Calculated properties

Compound, Symmetry, Case, Method, Incompressibility [GPa], measured
Al1 As1 Ga2 Sb2, "P3m1, #156", -, DFT (PBEsol), 57, -
Cd2 Mn1 S4 Zn1, "Cm, #8", -, MACE-MPA-0 (machine-learned potential), 54, -
Ag1 Au1 Cu1 Sn1, "P3m1, #156", -, PET-MAD-S 1.6 (machine-learned potential), 97, -
Mo1 O6 Ta3, "R3, #146", -, PET-OMat-S (machine-learned potential), 221, -
Ga1 In1 N2, "P-4m2, #115", -, SevenNet-l3i5 (machine-learned potential), 147, -
low quartz (silica), -, -, CHGNet 0.3.0 (machine-learned potential), 44, bulk modulus 36.6 GPa (quartz)
Zr2SnGeO8, I-42m, -, DFT (PBE), 185, -
La1 Nb1 O3, "Pm-3m, #221", -, vdW-DF-cx, 199, -
Y3ScP4, Pm-3m, -, r2SCAN meta-GGA, 92, -
9R lithium, "R-3m, #166", -, MEAM (force field), 14, "Li (bcc, Im-3m): bulk modulus 11.8 GPa"
ZnTe, F-43m, -, DFT-LDA, 54, bulk modulus 51 GPa (zincblende)
Mg1 O6 Sn2 Zn1, "R3, #146", -, r2SCAN meta-GGA, 164, -
CsCl-type iron rhodium, -, -, DFT (PBE), 198, -
Ni2 Ti1 Zn1, "Fm-3m, #225", -, DFT (PBEsol), 180, -
NiRu, P4/mmm, on the lattice of NiFe, DFT (PBEsol), 451, -
Al5 Co1, "R-3c, #167", -, MACE-MPA-0 (machine-learned potential), 106, -
Ni3 Sb1, "Pm-3m, #221", -, SevenNet-l3i5 (machine-learned potential), 166, -
Mg3 Sc1, "Pm-3m, #221", -, r²SCAN+rVV10, 46, -
Fe1 Pd1, "P4/mmm, #123", cell parameters taken from NiFe, EAM (force field), 330, -
Ga2 In1 O6 Y1, "R3, #146", -, MACE-MPA-0 (machine-learned potential), 163, -
Al4 N3 P1, "P-43m, #215", -, DFT-LDA, 157, -
Hf1 Mo1 S4, "P-6m2, #187", -, rVV10, 50, -
fluorite-type Al2Cu, -, -, rev-vdW-DF2, 94, "Al2Cu (I4/mcm): bulk modulus 117 GPa (powder, equation of state fit)"
B1 titanium carbide, -, -, r2SCAN meta-GGA, 263, "bulk modulus 242.2 GPa (NaCl structure, from elastic constants)"
2H-gallium antimonide, -, under an applied pressure of 0.5 GPa, DFT (PBE), 47, "GaSb (beta-Sn type): bulk modulus 58.8 GPa (high-pressure phase, extrapolated to zero pressure, EDXD)"
niobium, "Im-3m, #229", -, DFT (PBE), 168, bulk modulus 170 GPa
Cs2BrI, P4/mmm, -, DFT (PBE), 11, -
Al2 Ga2 In1 P5, "Imm2, #44", -, SevenNet-l3i5 (machine-learned potential), 71, -
Li1 Lu2 Na1 O4, "I-4m2, #119", -, DFT (PBEsol), 120, -
ScIn2AlO6, P-6m2, -, r2SCAN meta-GGA, 187, -
rock-salt hafnium nitride, "Fm-3m, #225", -, TPSS, 280, bulk modulus 306 GPa (rock salt)
bcc tantalum, -, -, DFT (PBEsol), 206, "bulk modulus 194 GPa (bcc, ultrasonic measurement)"